{"compound": "γ-copper iodide", "space_group": "F-43m, no. 216", "experimental value": "electronic permittivity = 5.5 (optical dielectric constant), refractive index = 2.321 (at 632.8 nm)", "method": "DFT-PBEsol", "remark": "doubtful", "mean electronic relative permittivity": 6.659, "long-wavelength refractive index (mean over directions)": 2.580}
{"compound": "GeSi2O6", "space_group": "C2", "system": "+2% biaxial strain in the (001) plane", "method": "PBE+D3(BJ)", "mean electron effective mass [electron masses]": 0.66}
{"compound": "Hg6PAs3", "space_group": "R-3m, no. 166", "method": "DFT-PBE", "density of states at the Fermi level [states/eV per atom]": 0.429}
{"compound": "Ge3SSeTe", "space_group": "P3m1, no. 156", "method": "DFT (LDA)", "volume [Å³ per atom]": 21.8}
{"compound": "Bi2Se3 (bismuth(III) selenide)", "space_group": "Pnma, no. 62", "system": "P = 3 GPa", "experimental value": "Bi2Se3 (Pnma) at ambient pressure: volume = 28.11 Å³/atom (diffraction)", "method": "GFN1-xTB (tight binding)", "volume [Å³ per atom]": 24.2}
{"compound": "PdNi", "space_group": "R-3m, no. 166", "system": "+1.5% biaxial strain parallel to (0001)", "method": "MEAM (force field)", "energy relative to the unstrained cell [meV/atom]": 5.706, "mean in-plane stress, positive in tension [GPa]": 4.419}
{"compound": "ferroelectric LN", "space_group": "R3c, no. 161", "system": "+3% biaxial strain parallel to (0001)", "experimental value": "unstrained LiNbO3 (R3c): smallest direct gap = 4.12 eV (optical absorption)", "method": "GW (G₀W₀@PBE)", "theoretical smallest direct gap [eV]": 4.911}
{"compound": "wurtzite gallium(III) nitride", "experimental value": "electronic permittivity = 5.35 (hexagonal, 298 K), refractive index = 2.6 (wurtzite, at 360 nm, near band-gap wavelength)", "method": "DFT-PBE", "lowest optical phonon at the zone centre (negative if imaginary) [cm⁻¹]": 137.4, "mean electronic relative permittivity": 5.980, "long-wavelength refractive index (mean over directions)": 2.445}
{"compound": "ScAl5N6", "space_group": "P3m1, no. 156", "method": "DFT (LDA)", "remark": "doubtful", "hole mass (harmonic mean over directions) [m_e]": 1.395}
{"compound": "MnAg3", "space_group": "Pmm2, no. 25", "method": "DFT (r2SCAN)", "remark": "doubtful", "mean Fermi velocity [10⁵ m/s]": 6.434}
{"compound": "W3ReO12", "space_group": "P4/mmm, no. 123", "method": "DFT-PBEsol", "formation energy [eV per atom]": -2.05}
{"compound": "Hf2Zr2N3", "space_group": "R3m, no. 160", "method": "optB88-vdW", "density of states within about 0.2 eV of the Fermi level [states/eV per atom]": 0.633}
{"compound": "SiGe5N8", "space_group": "R-3m", "method": "SevenNet-l3i5 (machine-learned potential)", "remark": "without LO-TO splitting", "highest zone-center phonon frequency [cm⁻¹]": 839}
{"compound": "GeBiSb3Te7", "space_group": "P3m1, no. 156", "system": "+1.5% biaxial strain parallel to (0001)", "method": "PBE0@PBE", "remark": "doubtful: the step to a band edge, which was taken from another method's bands, may not hold here", "theoretical band gap [eV]": 0.71}
{"compound": "HfZr3Si4", "space_group": "Pm", "method": "rev-vdW-DF2", "density of states within about 0.2 eV of the Fermi level [states/eV per atom]": 0.247}
{"compound": "LiFe2Tl", "space_group": "P63/mmc", "method": "DFT-PBEsol", "volume [Å³ per atom]": 14.9}
{"compound": "Al2NP", "space_group": "R3m, no. 160", "system": "under biaxial strain of +1.5% in the (0001) plane, other dimensions fixed", "method": "DFT-PBE", "mean distance to the nearest neighbour [Å]": 2.054, "shortest distance from N to its first shell of neighbours [Å]": 1.916, "longest distance from N to its first shell of neighbours [Å]": 2.107}
{"compound": "Mo5B2Si (T2)", "system": "+1.2% biaxial strain parallel to (001)", "method": "DFT-PBEsol", "density of states within about 0.4 eV of the Fermi level [states/eV per atom]": 0.623, "energy relative to the unstrained cell [meV/atom]": 5.332, "mean in-plane stress, positive in tension [GPa]": 5.403}
{"compound": "InGaN2", "space_group": "P3m1, no. 156", "system": "under uniaxial strain of -0.5% in the [11-20] direction", "method": "MACE-MPA-0 (machine-learned potential)", "energy relative to the unstrained cell [meV/atom]": 0.175, "uniaxial stress, positive in tension [GPa]": -0.801}
{"compound": "CsHgAs3O6", "space_group": "R3, no. 146", "system": "-1% biaxial strain parallel to (0001)", "method": "DFT (r2SCAN)", "hole mass (harmonic mean over directions) [m_e]": 0.933, "energy relative to the unstrained cell [meV/atom]": 0.965, "mean in-plane stress, positive in tension [GPa]": -0.548}
{"compound": "NaLi2Te3", "space_group": "P-62m, no. 189", "method": "WC", "density of states within about 0.4 eV of the Fermi level [states/eV per atom]": 0.340}
{"compound": "TaNbC", "space_group": "P3m1", "system": "P3m1 order with 17% unlike pairs", "method": "DFT-PBEsol", "formation energy [eV per atom]": -0.61}
{"compound": "Hf2Zr3CN4", "space_group": "R-3m", "system": "-0.5% biaxial strain in the (0001) plane", "method": "DFT-PBEsol", "density of states within about 0.2 eV of the Fermi level [states/eV per atom]": 0.316, "energy relative to the unstrained cell [meV/atom]": 0.937, "mean in-plane stress, positive in tension [GPa]": -2.384}
{"compound": "Pb2HfTiO6", "space_group": "Pmm2, no. 25", "system": "under biaxial strain of +1.6% in the (001) plane, other dimensions fixed", "method": "PBE+U", "mean electron effective mass [electron masses]": 0.33}